Calculations on Sc<sub>6</sub>NiSb<sub>2</sub> (P-62m, hexagonal) with r2SCAN yield a heat of formation of -0.70 eV per atom.

With r²SCAN+rVV10, we obtain for L12 Pd<sub>3</sub>Sn (Pm-3m, cubic) a heat of formation of -0.53 eV per atom.

Calculations on Sc<sub>8</sub>In<sub>7</sub>HfF<sub>48</sub> (R-3, rhombohedral) with r2SCAN yield a heat of formation of -3.58 eV per atom.

With r²SCANh, we obtain for GaAlAsP (R3m, rhombohedral) a heat of formation of -0.59 eV per atom.

Calculations on BaCdPF (P4/nmm, tetragonal) with r²SCAN+rVV10 yield a heat of formation of -2.07 eV per atom.

Calculations on FeCoGa<sub>4</sub> (I4/mmm, tetragonal) with r2SCAN yield a heat of formation of -0.17 eV per atom.

With r2SCAN, we obtain for LiEu4B3N6 (Im-3m) a heat of formation of -1.28 eV per atom.

Calculations on Hf<sub>3</sub>CuGa<sub>3</sub> (C2/m, monoclinic) with r²SCAN+rVV10 yield a heat of formation of -0.54 eV per atom.

With r²SCAN+D4, we obtain for Bi<sub>2</sub>Sb<sub>2</sub>Te<sub>3</sub>Se<sub>3</sub> (R3m, rhombohedral) a heat of formation of -0.29 eV per atom.

Calculations on Ba3AuIn (Pnma) with r2SCAN yield a heat of formation of -0.51 eV per atom.

With PBEsol, we obtain for Zr<sub>4</sub>GaC<sub>2</sub> (Cmcm, orthorhombic) a heat of formation of -0.78 eV per atom.

Calculations on CaAgVO<sub>4</sub> (Pnma, orthorhombic) with r²SCAN+U yield a heat of formation of -2.35 eV per atom.

Calculations on HfPd5Si (P4/mmm) with r2SCAN yield a heat of formation of -0.82 eV per atom.

Calculations on NaCu<sub>6</sub>O<sub>8</sub> (Fm-3m, cubic) with r2SCAN yield a heat of formation of -0.75 eV per atom.

Calculations on La<sub>3</sub>SnSi (I4/mcm, tetragonal) with r²SCAN+rVV10 yield a heat of formation of -0.77 eV per atom.

With r2SCAN, we obtain for pyrite-type platinum diantimonide (Pa-3, cubic) a heat of formation of -0.53 eV per atom. Experimentally, it has a formation enthalpy of -161 kJ/mol (at 298 K, by direct synthesis calorimetry).

Calculations on Fe<sub>3</sub>ZnSb<sub>8</sub> (P2/m, monoclinic) with r2SCAN yield a heat of formation of 0.09 eV per atom.

Calculations on Ti<sub>5</sub>As<sub>3</sub> (Pnma, orthorhombic) with r²SCAN+rVV10 yield a heat of formation of -1.00 eV per atom.

With r²SCAN+rVV10, we obtain for Sc4As3S (R-3m) a heat of formation of -1.76 eV per atom.

Calculations on PbSBr (C2/m, monoclinic) with r²SCAN+rVV10 yield a heat of formation of -0.72 eV per atom.

Calculations on Mg<sub>2</sub>Rh<sub>3</sub>P (P4<sub>1</sub>32, cubic) (treated as non-magnetic) with r2SCAN yield a heat of formation of -0.72 eV per atom.

With PBEsol, we obtain for Mo<sub>2</sub>Ga<sub>2</sub>C (P6<sub>3</sub>/mmc, hexagonal) a heat of formation of -0.20 eV per atom.

Calculations on Ca2Ag5Zn5 (Pmmm) with r²SCAN+rVV10 yield a heat of formation of -0.21 eV per atom.

Calculations on MnIr2 (Cmcm) with r2SCAN yield a heat of formation of -0.31 eV per atom.

With r2SCAN, we obtain for FeCuGa (P4/nmm, tetragonal) a heat of formation of -0.07 eV per atom.

With r²SCAN+U, we obtain for claudetite II (arsenic(III) oxide) a heat of formation of -1.35 eV per atom. In experiments on it, the formation enthalpy is -313 kcal/mol for As4O6 (monoclinic, 298 K).

With r2SCAN, we obtain for SmCuS<sub>2</sub> (P2<sub>1</sub>/c, monoclinic) a heat of formation of -1.62 eV per atom.

With r2SCAN, we obtain for K<sub>2</sub>ZnSiO<sub>4</sub> (Pca2<sub>1</sub>, orthorhombic) a heat of formation of -2.34 eV per atom.

Calculations on Mg<sub>2</sub>HgZnS<sub>4</sub> (I-42m, tetragonal) with r2SCAN yield a heat of formation of -1.11 eV per atom.

Calculations on KZr<sub>5</sub>Te<sub>10</sub> (P-1, triclinic) with LDA yield a heat of formation of -0.90 eV per atom.

Calculations on LiMoN<sub>2</sub> (P6<sub>3</sub>/mmc, hexagonal) with r2SCAN yield a heat of formation of -0.65 eV per atom. Experiment gives LiMoN2 (R3) a formation enthalpy of -390 kJ/mol, or -1 eV/atom (high-temperature calorimetry).

Calculations on Ba<sub>2</sub>ZnGe<sub>2</sub>OS<sub>6</sub> (P-42<sub>1</sub>m, tetragonal) with r2SCAN yield a heat of formation of -1.47 eV per atom.